Within DD-r2SCANH with spin-orbit coupling, ordered MgTe0.2Se0.6S0.2 [No. 4] is found to have a calculated energy band gap of 4.36 eV.
Within r2SCAN, Na2Ca(O2)2 [No. 122] is found to have a D_calc of 2.65 g/cm3, an energy above the convex hull of competing phases of 8 meV/atom and a cohesive energy per atom of 3.85 eV per atom.
ordered Sn0.25Ge0.25Si0.5 [No. 122] was studied in r2SCAN+rVV10, where its D_calc equals 4.30 g/cm3, its energy above the convex hull of competing phases equals 96 meV/atom and its cohesive energy per atom equals 4.19 eV per atom.
SrCa6Zn8Os(CO3)16 [No. 148] was studied in r2SCAN, where its average volume per atom equals 10.6 A^3/atom.
Within r2SCAN, Ti2Ru2Rh2Al3 [No. 139] is found to have a bulk modulus B of 203 GPa.
cubic perovskite rubidium tantalate was studied in the study of doping limits (r2SCAN, against HSE06's band edges), where its VBM-referenced Fermi energy at the hole-doping limit equals 1.08 eV and its E_C − E_F at the n-type doping limit equals -1.01 eV.
Within r2SCAN+U, CaNiO3 [Pnma] is found to have a bulk modulus B of 142 GPa.
Within HSE06, La2ZnO4 [No. 138] is found to have a ΔE_f of -2.88 eV per atom.
Within r2SCAN+U, Ba5VMo4O20 [No. 2] is found to have a D_calc of 4.78 g/cm3 and an energy above the convex hull of competing phases of 46 meV/atom.
Within r2SCAN, the ZrVCu4 (311) surface [No. 216] is found to have a specific surface energy of 1.91 J m-2.
the CdAl2SiP4 (230) surface [No. 31] was studied in r2SCAN+rVV10, where its specific surface energy equals 0.95 J m-2.
Within r2SCAN, the MoAs2S (001) surface [No. 2] is found to have a specific surface energy of 0.50 J m-2.
Within r2SCANh, inverse spinel zinc orthostannate [No. 74] is found to have a ΔE_f of -1.73 eV per atom.
the NaSr3Hf2Ta3N10 (10-1) surface [No. 5] was studied in r2SCAN, where its specific surface energy equals 0.85 J m-2.
Within r2SCAN, a neutral missing strontium atom in Sr4Ag3As4 [No. 194] (Sr-rich) is found to have a defect formation energy of 4.40 eV.
Cu2BeSiSeS3 [No. 7] was studied in HSE06, where its calculated energy band gap equals 3.17 eV.
Within DD-r2SCANH with spin-orbit coupling, LiBaF3 [Pm-3m] is found to have a calculated energy band gap of 11.47 eV. Experimentally, it has a band gap of 9.8 eV.
V (vanadium) [No. 221] (no spin) was studied in r2SCAN, where its D_calc equals 6.32 g/cm3, its cohesive energy per atom equals 4.62 eV per atom and its Fermi-level density of states equals 1.609 per eV per atom. When V (Im-3m) is measured, the cohesive energy is 123 kcal/mol (298 K). When V (bcc, Im-3m) is measured, the density is 6.11 g/cm³.
Ti3C [No. 164] was studied in r2SCAN, where its average volume per atom equals 14.3 A^3/atom.
the LiGdSn (20-21) surface [No. 186] was studied in r2SCAN, where its specific surface energy equals 1.02 J m-2.
Within HSE06, TaIrSn [F-43m] is found to have a calculated energy band gap of 1.60 eV. In experiments on it, the optical gap is 2.4 eV (diffuse reflectance).
Within r2SCAN+U, W2SiO6 [No. 62] is found to have a bulk modulus B of 138 GPa.
TlGa12As13 [No. 146] was studied in r2SCAN (remark: without LO-TO splitting), where its top zone-centre optical mode equals 266 cm⁻¹.
CoScO3 [Pnma] was studied in r2SCAN, where its elastic shear modulus equals 118 GPa and its Young's modulus equals 303 GPa.
MoGa6Al7Sb6As7S [R3] was studied in r2SCAN+rVV10, where its elastic shear modulus equals 22 GPa and its Young's modulus equals 58 GPa.
Within r2SCAN, the Sc4Ti3WN8 (01-12) surface [No. 166] is found to have a specific surface energy of 1.42 J m-2.
Hg2GeTe4 [No. 82] was studied in G0W0@r2SCAN (with r2SCAN's spin-orbit coupling added), where its minimum vertical band gap from one-shot GW with spin-orbit coupling equals 0.60 eV and its calculated offset of the smallest direct gap above the band gap in G0W0 with SOC equals 0.00 eV.
Within r2SCAN+rVV10, H2SiCO [No. 24] is found to have an elastic shear modulus of 34 GPa and a Young's modulus of 83 GPa.
The (11-1) surface of Ag15Mg8InGe8Se32 [P2] was studied in r2SCAN (remark: may be polar), where its specific surface energy equals 0.36 J m-2.
TmTa2Pt15Sn2 [No. 139] was studied in r2SCAN, where its average volume per atom equals 16.1 A^3/atom.
LiSn2O3(OH)3 [Cm] was studied in r2SCAN+rVV10, where its net magnetic moment μ equals 0.00 μB/atom.
Within r2SCAN+U, the (010) surface of Cu3Be4Al5O16 [P-1] is found to have a specific surface energy of 1.76 J m-2.